Computed values

## LuRh4B4 (space group P4_2/nmc, no. 137)
GGA-PBE results
E_f: -0.6 eV per atom

## Sc3CBi (space group Pm-3m)
GGA-PBE results
E_f: -0.7 eV per atom

## indium monofluoride (space group Fddd, no. 70)
r²SCAN+rVV10 results
E_f: -1.8 eV per atom

## Rb2NaAu3Bi2 (space group P2_1/m, no. 11)
r²SCAN+rVV10 results
E_f: -0.4 eV per atom

## ordered NaIn0.5Ga0.5Te2 (space group I-42m, no. 121)
HSEsol results
E_f: -0.7 eV per atom

## TlMo2F7 (space group Fm-3m)
HSE results
E_f: -2.1 eV per atom

## Mg2AuIn2 (space group Cmmm, no. 65)
GGA-PBE results
E_f: -0.3 eV per atom

## ScMnGe (space group P4/nmm)
r²SCAN results
E_f: -0.7 eV per atom

## SrPd2Cd (space group R-3m, no. 166)
r²SCAN results
E_f: -0.6 eV per atom

## Rb2Mn7S8 (space group C222, no. 21)
GGA-PBE results
E_f: -0.8 eV per atom

## TiMo (space group Cmmm, no. 65)
r²SCAN results
E_f: -0.1 eV per atom

## Cs2Fe2O3F2 (space group R-3c, no. 167)
r²SCAN results
E_f: -2.2 eV per atom

## TlLuS2 (space group R-3m, no. 166)
r²SCAN+rVV10 results
E_f: -1.7 eV per atom

## RbFeSiO4 (space group P63)
GGA-PBE results
E_f: -2.1 eV per atom

## chlorine trifluoride oxide (space group P2_12_12_1, no. 19)
r²SCAN+rVV10 results
E_f: -0.6 eV per atom

## Ti3O4 (space group P2_1/m, no. 11)
GGA-PBE results
E_f: -2.8 eV per atom

## Cs4PtTl4 (space group P-43m)
GGA-PBE results
E_f: 0.0 eV per atom

## TaTcO4 (space group P-1, no. 2)
r²SCAN results
E_f: -2.3 eV per atom

## B2 rhodium aluminide
r²SCAN results
E_f: -1.2 eV per atom
observed: formation enthalpy = -212.7 kJ/mol (powder, direct synthesis calorimetry)

## Zr2CH2 (space group P-3m1)
GGA-PBE results
E_f: -0.8 eV per atom

## Sr5NbN5 (space group Pbcm)
HSE results
E_f: -0.9 eV per atom

## RuOCl2F (space group C2/m, no. 12)
r²SCAN+rVV10 results
E_f: -1.1 eV per atom

## beryllium hypophosphite (space group P4_12_12, no. 92)
r²SCAN+rVV10 results
E_f: -1.5 eV per atom

## RbEu2O(BO3) (space group C2/c)
GGA-PBE results
E_f: -2.4 eV per atom